Computed values

crystal, space group, system, experiment, theory, result
Bi7 Br3, "C2/m, #12", P = 1 GPa, -, GGA-PBEsol, longest distance from Br to its first shell of neighbours 3.263 Å; change in volume -2.668 %
Mo7 N8 W1, "Cm, #8", under biaxial strain of -3% in the (010) plane, -, GGA-PBE, "density of states within about 0.4 eV of the Fermi level 0.404 states/eV per atom; energy relative to the unstrained cell 40.50 meV/atom; mean in-plane stress, positive in tension -20.87 GPa"
Hf1 S4 Ti1, "P2/m, #10", "+2.25% shear, axes [010] and [001]", -, PBE+D3(BJ), mean distance to the nearest neighbour 2.444 Å; shortest distance from S to its first shell of neighbours 2.430 Å; longest distance from S to its first shell of neighbours 2.525 Å
Hf1 O6 Pb2 Ru1, "I4mm, #107", using the Pb2HfZrO6 cell parameters, -, GGA-PBEsol, density of states within about 0.2 eV of the Fermi level 0.326 states/eV per atom; spin polarisation near the Fermi level -96.59 %; largest spin moment on one atom 1.353 μB
Ga4 S1 Se2 Te1, "P3m1, #156", +0.5% uniaxial deformation along [11-20], -, SevenNet-l3i5+D3(BJ) (machine-learned potential), "energy relative to the unstrained cell 0.097 meV/atom; uniaxial stress, positive in tension 0.247 GPa"
Al2 As1 P1, "Pmn21, #31", -, -, MACE-MPA-0 (machine-learned potential), lowest optical phonon at the zone centre (negative if imaginary) 96.05 cm⁻¹
Bi3 Sb5, "R3m, #160", -, -, HSE, computed band gap 0.00 eV
beta-Cr2N, "P-31m, #162", -, -, GGA-PBE, density of states within about 0.2 eV of the Fermi level 1.011 states/eV per atom
Pb3ZrTi2O9, P4mm, +2% uniaxial strain along [110], -, GGA-PBE, mean electron mass 0.94 m_e
Mg2TlInI8, Cmmm, -, -, HSE06@PBE, computed smallest direct gap 1.146 eV
Nb1 O5 Ta1, "Cmcm, #63", P = 2 GPa, -, SevenNet-0 (machine-learned potential), volume 19.2 Å³/atom
Hf1 O8 Ti3, "C222, #21", under biaxial strain of -1.5% in the (100) plane, -, LAK, computed band gap 2.81 eV
InGaAs2, P3m1, -1.5% biaxial strain in the (0001) plane, "unstrained Ga0.5In0.5As (alloy, F-43m): band gap = 0.75 eV", LDA, computed band gap 0.00 eV
Cl6 Cs1 Ti1 Tl1, "P3m1, #156", -, -, r²SCAN, mean electron mass 2.44 m_e
Ga1 N2 Y1, "P3m1, #156", under biaxial strain of +1.2% in the (0001) plane, -, HSE, computed smallest direct gap 2.043 eV
WMoSe4, -, sheet, -, PW91, electron affinity 4.99 eV
Ge1 Hf2 O8 Si1, "Pmmm, #47", -, -, GGA-PBEsol, density 7.583 g/cm³; mean distance to the nearest neighbour 1.916 Å; lattice constant a 3.005 Å; lattice constant b 6.469 Å; lattice constant c 6.599 Å; mean distance from the Hf site to its 6 nearest neighbours 2.027 Å
Co3 Fe4 Mn1, "Pm, #6", -1.5% uniaxial deformation along [001], -, PET-OMat-S (machine-learned potential), "energy relative to the unstrained cell 2.284 meV/atom; uniaxial stress, positive in tension -4.356 GPa"
La1 O4 Ta1, "P-4m2, #115", -, -, revPBE, hole mass (harmonic mean over directions) 4.756 m_e
InAlSb2, P3m1, +2% uniaxial strain along [11-20], -, LDA, mean electron mass 0.09 m_e
tetragonal perovskite PbTiO3, -, P = 4 GPa, "PbTiO3 (P4mm) at ambient pressure: volume = 12.68 Å³/atom (298 K, diffraction)", MACE-MPA-0+D3(BJ) (machine-learned potential), volume 12.3 Å³/atom
Cl3 Sc1, "R-3, #148", under biaxial strain of +1.5% in the (0001) plane, -, PBE+D3(BJ), strain normal to the (0001) plane -0.475 %
Ba1 Si2, "P6/mmm, #191", "uniaxial ε_[1-100] = +1%, ε⊥ = 0", -, GGA-PBEsol, mean distance to the nearest neighbour 2.736 Å; shortest distance from Ba to its first shell of neighbours 3.451 Å; longest distance from Ba to its first shell of neighbours 3.468 Å
Ge2 O8 Si1 Sn1, "P-1, #2", under biaxial strain of -1% in the (001) plane, -, rigid-ion Morse (force field), volume 9.6 Å³/atom
N2 Nb1 Ti1, "P2/m, #10", -, -, PET-OMat-S (machine-learned potential), bulk modulus 270 GPa
Ga1 N2 Sc1, "R-3m, #166", using the ScInN2 cell parameters, -, SevenNet-0+D3(BJ) (machine-learned potential), lowest optical phonon at the zone centre (negative if imaginary) -132.4 cm⁻¹
Al3 As1 P2, "P3m1, #156", -, -, r²SCAN, density 2.837 g/cm³; mean distance to the nearest neighbour 2.382 Å; lattice constant a 3.917 Å; lattice constant c 9.595 Å; mean distance from the P site to its 4 nearest neighbours 2.384 Å
Mg6 Se1 Te5, "Cm, #8", -, -, PET-MAD-S 1.6 (machine-learned potential), energy of formation -1.14 eV/atom
Al2 O3, "R-3, #148", -, "Al2 O3 (sapphire, R-3c): density = 3.98 g/cm³ (293 K)", GGA-PBE, density 3.677 g/cm³; mean distance to the nearest neighbour 1.865 Å; lattice constant a 4.850 Å; lattice constant c 13.56 Å; shortest distance from Al to another atom 1.847 Å
Si-I, -, -, "shear modulus = 64.1 GPa, Young's modulus = 160 GPa (roughly), C11 = 166 GPa (cubic, single crystal, 298 K), C12 = 63.9 GPa (cubic, single crystal, 298 K), C44 = 79.6 GPa (cubic, single crystal, 298 K)", LDA, shear modulus (Hill average) 62.92 GPa; Young's modulus (Hill average) 154.9 GPa; elastic constant C11 159.8 GPa; elastic constant C12 63.92 GPa; elastic constant C44 75.49 GPa
In1 Pd1 Sn4 Y2, "P4/mmm, #123", -, -, PET-OMAD-S (machine-learned potential), energy of formation -0.62 eV/atom
Sb1 Sc1 Se1 Te2, "R3m, #160", -, -, vdW-DF-C09, energy of formation -0.82 eV/atom